Computed values

Task: estimate the DFT-PBEsol result for Al2Mg (P-3m1) (fixed CdAl2 cell).
Answer: mean distance to the nearest neighbour 2.887 Å and mean distance from the Mg site to its 12 nearest neighbours 2.977 Å

Q: What does DFT-PBEsol give for spinel zinc chromite (under biaxial strain of +2.4% in the (001) plane) (remark: not the ground state)?
A: The lowest optical phonon at the zone centre (negative if imaginary) is 159.4 cm⁻¹.

Q: What does SCAN give for Mg2SSe (Cm)?
A: The mean electron effective mass is 0.25 m_e.

Q: What does optB88-vdW give for hexagonal GST225 (P-3m1) (uniaxial strain ε = +2% along [11-20])?
A: The mean electron effective mass is 0.12 m_e.

Task: estimate the DFT-PBEsol result for rutile germanium oxide (remark: doubtful).
Answer: elastic constant C12 190.1 GPa, Poisson's ratio (Hill average) 0.266 and longitudinal speed of sound in a polycrystal 8.294 km/s
Experiment gives it a C12 of 188.2 GPa (rutile structure, 298 K), a Poisson's ratio of 0.256 (rutile, 293 K, Hill average of single-crystal elastic constants, ultrasonic pulse) and a longitudinal speed of sound of 8.56 km/s (rutile, 298 K).

Q: What does revPBE give for AlSb (Cmcm) (+1.5% uniaxial strain along [010])?
A: The density of states within about 0.2 eV of the Fermi level is 0.426 states/eV per atom, the energy relative to the unstrained cell is -0.089 meV/atom and the uniaxial stress, positive in tension is 0.070 GPa.

Q: What does RPBE give for HfN4Zr3 (P4/mmm) (under biaxial strain of -2.4% in the (001) plane)?
A: The calculated band gap is 0.00 eV.

Task: estimate the SevenNet-l3i5 (machine-learned potential) result for AgMg14Sb (P-6m2) (uniaxial strain ε = +2% along [0001]).
Answer: energy relative to the unstrained cell 0.612 meV/atom and uniaxial stress, positive in tension 0.466 GPa

Task: estimate the DFT-PBE result for O8TiZr3 (I-42m) (under biaxial strain of +0.75% in the (001) plane).
Answer: energy relative to the unstrained cell 1.853 meV/atom and mean in-plane stress, positive in tension 3.463 GPa

Q: What does DFT-r2SCAN give for F10LiMnTi2 (Fdd2)?
A: The calculated gap between filled and empty bands at the mesh's k-points, which can be wider than the band gap (0 if under 0.1 eV) is 0.00 eV.

Task: estimate the HSE06@PBE result for Li2TaNbO6 (C2) (+0.75% biaxial strain in the (001) plane).
Answer: calculated band gap 5.77 eV

Q: What does DFT-PBE give for SnO2 (tin(IV) oxide) (C2/c)?
A: The mean electron effective mass is 0.28 m_e.
Experiment gives SnO2 (P42/mnm) an electron mass of 0.3 m_e (density-of-states).

Q: What does DFT-PBE give for CeNi4Sn (Cmmm)?
A: The volume is 15.7 Å³/atom.

Task: estimate the DFT-PBE result for AsGaInSb (Pmm2) (uniaxial strain ε = -2.4% along [100]).
Answer: energy relative to the unstrained cell 3.963 meV/atom and uniaxial stress, positive in tension -1.742 GPa

Task: estimate the DFT (LDA) result for Al2B2N3Sb (Amm2) (at 2 GPa).
Answer: volume 13.4 Å³/atom

Q: What does HSE06@PBE give for a sheet of Ge4NF4Cl?
A: The calculated smallest direct gap is 4.350 eV.

Q: What does DFT-PBE give for O9ReW2 (P-3m1) (uniaxial strain ε = -1% along [11-20])?
A: The volume is 13.9 Å³/atom.

Task: estimate the MACE-MPA-0 (machine-learned potential) result for Cu3Au-type NaPb3 (remark: without LO-TO splitting).
Answer: highest zone-center phonon frequency 133 cm-1

Task: estimate the DFT-HSE06 result for K2LiVS4 (Fddd) (+2% biaxial strain in the (001) plane).
Answer: calculated smallest direct gap 2.658 eV

Task: estimate the DFT-PBE result for InAlPAs (Pmm2).
Answer: density 4.141 g/cm³, mean distance to the nearest neighbour 2.476 Å, lattice constant a 4.106 Å, lattice constant b 4.136 Å, lattice constant c 5.848 Å and mean distance from the Al site to its 4 nearest neighbours 2.453 Å

Q: What does DFT-r2SCAN give for CuGaSn2O6 (Pmm2)?
A: The density of states within about 0.2 eV of the Fermi level is 0.139 states/eV per atom, the spin polarisation near the Fermi level is -72.88 % and the largest spin moment on one atom is 0.168 μB.

Task: estimate the DFT-PBEsol result for Rb2CuCl4 (rubidium tetrachlorocuprate(II)) (Cmce) (under biaxial strain of -1% in the (001) plane).
Answer: lattice constant a 15.41 Å, lattice constant b 6.926 Å, lattice constant c 7.049 Å, density 3.323 g/cm³, mean distance to the nearest neighbour 2.568 Å and shortest distance from Rb to its first shell of neighbours 3.223 Å
Measurements on Rb2CuCl4 (Cmce) find a = 15.534, b = 7.197, c = 7.187 Å (diffraction, on the paper's own axes).

Task: estimate the GW (G0W0 from PBE) result for zinc-blende CdS (F-43m).
Answer: calculated band gap 2.02 eV
Experimentally, it has a band gap of 2.41 eV (cubic).

Task: estimate the DFT-PBE result for Au2CSV (P-6m2).
Answer: formation energy 0.64 eV/atom

Q: What does PBE0 give for MgCdZnO3 (P3m1)?
A: The calculated band gap is 3.23 eV.

Q: What does optB88-vdW give for PbSb2Si (R3m) (remark: doubtful: it includes the strain energy of another functional's geometry)?
A: The formation energy is 0.26 eV/atom.

Task: estimate the GW (G0W0 from PBE) result for Sc3GaN4 (Cmmm).
Answer: calculated band gap 1.46 eV

Task: estimate the DFT-PBEsol result for MgO2Zn (R-3m).
Answer: mean electron effective mass 0.26 m_e

Task: estimate the DFT-PBE result for a two-dimensional structure of HfS2 (hafnium(IV) sulfide) (uniaxial strain of +2% parallel to the shortest primitive vector).
Answer: ionization energy 6.41 eV

Task: estimate the DFT-PBE result for IKO4 (F-43m).
Answer: formation energy -0.42 eV/atom
In the lab, IKO4 (I41/a) shows a formation enthalpy of -467.2 kJ/mol (298 K).

Task: estimate the DFT-PBEsol result for CaO2Sn (P4mm).
Answer: elastic constant C33 23.41 GPa and elastic constant C44 2.69 GPa

Q: What does revPBE give for GeS (P63/mmc)?
A: The density of states within about 0.2 eV of the Fermi level is 0.128 states/eV per atom.